We ran r²SCAN+D3(BJ) on zirconium trisulfide (P21/m) (-1% equibiaxial strain in (001)) and found that its calculated direct gap Eg,dir is 1.464 eV. Experimentally, unstrained ZrS3 (ZrSe3 type, P21/m) has a smallest direct gap of 2.57 eV (single crystal, E perpendicular to b, optical absorption).

We ran GW (G₀W₀@PBEsol) on ordered Mg0.5Zn0.5O (R3m) and found that its calculated direct gap Eg,dir is 3.249 eV. When Mg0.5Zn0.5O (alloy, P63mc) is measured, the band gap is 4.5 eV (film).

We ran GGA-PBE on Cs2LiBiCl6 (P4/mmm) and found that its calculated direct gap Eg,dir is 1.391 eV.

When CdIn2Se4 (I-42m) is calculated with PBEsol+D3(BJ), the calculated direct gap Eg,dir is 0.658 eV. In the lab, CdIn2Se4 (β) shows a smallest direct gap of 1.49 eV (300 K, absorption).

We ran HSE06@PBE on ordered Hf0.5Zr0.5SiO4 (Amm2) and found that its calculated direct gap Eg,dir is 4.783 eV.

When Ga2AlAs2Sb (P3m1) (uniaxially strained by +1.5% along [11-20]) is calculated with PBE0+D3(BJ)-ATM, the calculated direct gap Eg,dir is 1.171 eV.

When ordered Zr0.5Ti0.5S2 (P21) is calculated with LAK, the calculated direct gap Eg,dir is 1.024 eV.

We ran HSE03 on Ca2TiSnO6 (P4/mmm) (keeping the Pb2TiSnO6 lattice) and found that its calculated direct gap Eg,dir is 3.701 eV.

We ran HSEsol on strontium titanate (Amm2) (P = 1.5 GPa) and found that its calculated direct gap Eg,dir is 3.607 eV. In the lab, SrTiO3 (Pm-3m) at ambient pressure shows a smallest direct gap of 3.74 eV (photoelectrolysis quantum efficiency).

We ran GW (G₀W₀@PBE) on Bi2O2Se (I4/mmm) (-4.5% uniaxial strain along [001]) and found that its calculated direct gap Eg,dir is 1.895 eV.

When a 2D slab of SnSSe is calculated with HSE06@PBE, the calculated direct gap Eg,dir is 1.583 eV.

When MgPbO2 (Amm2) is calculated with PBE+D3(BJ), the calculated direct gap Eg,dir is 1.238 eV.

We ran PBEsol+D3 on cubic potassium hexabromotellurate and found that its calculated direct gap Eg,dir is 2.157 eV.

When ordered In0.5Ga0.5AlO3 (Cm) (uniaxially strained by +1% along [001]) is calculated with DFT-LDA, the calculated direct gap Eg,dir is 2.719 eV.

When ordered GaSe0.75S0.25 (P3m1) (-3% equibiaxial strain in (0001)) is calculated with HSE06@PBE, the calculated direct gap Eg,dir is 2.497 eV.

When GeSiN2O (Cm) (-1.5% equibiaxial strain in (001)) is calculated with HSE06@PBE, the calculated direct gap Eg,dir is 5.133 eV.

We ran RPBE on BaPb2As2O8 (P1) (+2% equibiaxial strain in (010)) and found that its calculated direct gap Eg,dir is 3.651 eV.

When CdI2-type tin diselenide (+2% equibiaxial strain in (0001)) is calculated with GW (G₀W₀@LDA), the calculated direct gap Eg,dir is 0.637 eV. In experiments on unstrained SnSe2 (CdI2 type, P-3m1), the smallest direct gap is 1.97 eV (single crystal, 77 K, allowed direct transitions, optical absorption edge).

We ran PBEsol+U on ordered BaZr0.5Ti0.5O3 (P4/mmm) and found that its calculated direct gap Eg,dir is 2.353 eV.

When ordered Ge1.5Si1.5N4 (P-6) (+2.4% equibiaxial strain in (0001)) is calculated with PBE0@PBE, the calculated direct gap Eg,dir is 4.598 eV.

When ordered Ge0.5Si0.5O2 (P63) is calculated with HSE, the calculated direct gap Eg,dir is 6.377 eV.

We ran HSE on germanium selenide (P63mc) and found that its calculated direct gap Eg,dir is 1.389 eV. Measurements on GeSe (orthorhombic layered, Pnma) find a smallest direct gap of 1.21 eV (300 K, photoreflectance).

When low quartz (silica) (+1% equibiaxial strain in (0001)) is calculated with HSE06@PBE, the calculated direct gap Eg,dir is 7.788 eV. As measured, unstrained SiO2 (P42/mnm) has an optical gap of 8.75 eV (single crystal, 290 K, optical absorption threshold).

When Rb2FCl (Pma2) is calculated with HSE06@PBE, the calculated direct gap Eg,dir is 6.216 eV.